DFT results

MnFeSe2 (P-4m2)
functional: rVV10
remark: doubtful: the run may have ended in a false, metastable or unconverged electronic or spin state; without LO-TO splitting
top zone-centre optical mode: 315 1/cm

As2 Sn1 Zn1 (R3m, no. 160)
functional: DFT-PBEsol
remark: without LO-TO splitting
top zone-centre optical mode: 240 1/cm

Al1 Hf1 Ir2 Y1 (I-4m2, no. 119)
functional: DFT (r2SCAN)
remark: without LO-TO splitting
top zone-centre optical mode: 328 1/cm

delafossite AgInO2 (R-3m, no. 166), -1.2% [1-100] uniaxial strain
functional: DFT (LDA)
remark: without LO-TO splitting
top zone-centre optical mode: 629 1/cm
observed: unstrained AgInO2 (3-layer polytype, R-3m): highest zone-centre phonon = 614 cm⁻¹ (powder, Raman)